Simulation summary

* KRhSnBr6 (P1): vdW-DF-cx average volume per atom 29 A^3/atom
* InMgSm (P-62m, no. 189): r²SCAN average volume per atom 26 A^3/atom; vs lab value: volume = 26.23 Å³/atom (diffraction)
* ScIn9 (C2/m): r²SCAN average volume per atom 25 A^3/atom
* AlB14Ni20 (Fm-3m, no. 225): r²SCAN average volume per atom 8 A^3/atom